rock-salt TiN
functional: PW91
volume per atom: 9.7 Å³ per atom
expt.: volume 9.49 Å³/atom (diffraction)

hcp Co (space group P6_3/mmc, No. 194)
functional: MACE-MPA-0 (machine-learned potential)
volume per atom: 10.9 Å³ per atom
expt.: volume 11.08 Å³/atom (diffraction)